First-principles data

Task: estimate the DFT-PBEsol result for β-Lu2Si2O7 (+1.2% uniaxial strain along [100]).
Answer: volume per atom 12.6 Å³ per atom
In the lab, unstrained Lu2Si2O7 (C2/m) shows a volume of 12.51 Å³/atom (293 K, diffraction).

Q: What does DFT-PBE give for hcp Zn (P63/mmc) (at 10 GPa)?
A: The volume per atom is 13.7 Å³ per atom.
As measured, Zn (P63/mmc) at ambient pressure has a volume of 15.21 Å³/atom (diffraction).

Task: estimate the DFT (LDA) result for spinel ZnGa2O4.
Answer: volume per atom 10.2 Å³ per atom

Q: What does DFT-PBEsol give for AlB2-type LuB2 (P6/mmm) (-0.5% biaxial strain in the (0001) plane)?
A: The volume per atom is 10.8 Å³ per atom.
Experimentally, unstrained LuB2 (P6/mmm) has a volume of 11.26 Å³/atom (diffraction).

Task: estimate the DFT-PBE result for BaCuGaP2 (I-4m2).
Answer: volume per atom 20.9 Å³ per atom

Task: estimate the DFT-PBEsol result for HfCo6Ge6 (P6/mmm).
Answer: volume per atom 12.7 Å³ per atom

Q: What does DFT-PBEsol give for monoclinic AlNbO4 (C2/m) (-1.2% uniaxial strain along [100])?
A: The volume per atom is 11.7 Å³ per atom.

Task: estimate the DFT-PBEsol result for Rb2TeO3 (C2/m) (-1% biaxial strain in the (010) plane).
Answer: volume per atom 22.8 Å³ per atom
In experiments on unstrained Rb2TeO3 (C2/m), the volume is 22.73 Å³/atom (diffraction).

Task: estimate the WC result for NaCO2 (P2_1/c) (-0.5% uniaxial strain along [010]).
Answer: volume per atom 11.9 Å³ per atom
Measurements on unstrained NaCO2 (P21/c) find a volume of 11.92 Å³/atom (295 K, diffraction).

Task: estimate the DFT-r2SCAN result for CdZnIn4O8 (F-43m) (+1.5% uniaxial strain along [001]).
Answer: volume per atom 13.5 Å³ per atom

Q: What does MACE-MPA-0 (machine-learned potential) give for Zr2Nb2MoC5 (R-3m)?
A: The volume per atom is 11.9 Å³ per atom.

Task: estimate the revPBE+D3 result for wurtzite ZnS.
Answer: volume per atom 19.7 Å³ per atom
Measurements on it find a volume of 19.81 Å³/atom (diffraction).

Q: What does DFT-r2SCAN give for Cd3SSe2 (Immm)?
A: The volume per atom is 22.1 Å³ per atom.

Task: estimate the DFT-PBEsol result for Ba2SnTiO6 (P4mm).
Answer: volume per atom 13.4 Å³ per atom

Q: What does CHGNet 0.3.0 (machine-learned potential) give for TaWTiN3 (Cm) (+1% uniaxial strain along [010])?
A: The volume per atom is 10.5 Å³ per atom.

Task: estimate the DFT-PBEsol result for CdZn3S3Se (R3m) (-0.5% uniaxial strain along [0001]).
Answer: volume per atom 21.3 Å³ per atom